Simulation summary

With DFT (r2SCAN), we obtain for MgIrF₆ (space group R3̄) a B_0 of 32 GPa.
With r²SCAN+rVV10, we obtain for Bi2SnTe4 (space group R-3m) a B_0 of 32 GPa. Experiment gives it a bulk modulus of 35 GPa (synchrotron powder XRD in a diamond anvil cell).
With DFT (r2SCAN), we obtain for AgGeF₅ (space group C2/c) a B_0 of 38 GPa.
With DFT (r2SCAN), we obtain for MgNb2Ru3 (space group P4/mmm) a B_0 of 179 GPa.
With DFT (r2SCAN), we obtain for Y₂PdZn₃Ga₄ (space group P4̄m2) a B_0 of 93 GPa.
With DFT (r2SCAN), we obtain for NaBa₃Nd₃Si₆O₂₀ (space group Ama2) a B_0 of 92 GPa.
Calculations on Sr₄SnS₅ (space group I4) with r²SCAN+rVV10 yield a B_0 of 52 GPa.
With r²SCAN+rVV10, we obtain for C₈H₁₂FeKN₈ (space group C2/c) a B_0 of 15 GPa.
Calculations on Ni₄Rh₄Ga (space group I4/mmm) with DFT (r2SCAN) yield a B_0 of 212 GPa.
Calculations on IrSbTe (space group P2₁3) with DFT (r2SCAN) yield a B_0 of 133 GPa.
Calculations on Ba2Ni3O8 (space group C2/m) with r²SCAN+U yield a B_0 of 121 GPa.
With DFT (r2SCAN), we obtain for TaNbV₄ (space group F4̄3m) a B_0 of 202 GPa.
With DFT (r2SCAN), we obtain for GdNiIn₂ (space group Cmcm) a B_0 of 86 GPa.
Calculations on LaY₂Rh₉ (space group R3̄m) with DFT (r2SCAN) yield a B_0 of 174 GPa.
Calculations on Ni7Cu (space group Fm-3m) with DFT (r2SCAN) yield a B_0 of 213 GPa.
Calculations on Ta₃SBr₇ (space group Cm) with r²SCAN+rVV10 yield a B_0 of 35 GPa.